Computed values

Compound & Symmetry & Case & experiment & Method & Calculated bandgap energy [eV] \\
\hline
AlB2-type B2Zr & - & uniaxial [0001] strain of +2%, laterally clamped & - & LDA & 0.00 \\
As2BaZn2 & P-3m1, #164 & - & As2BaZn2 (tetragonal ThCr2Si2-type (beta), I4/mmm): band gap = 0.23 eV (ceramic, four-probe dc conductivity) & GGA-PBEsol & 0.18 \\
MnNiGa & P63/mmc & - & - & HSE06 & 0.00 \\
HgLi2S3SeSi & P1, #1 & - & - & SCAN0 & 4.24 \\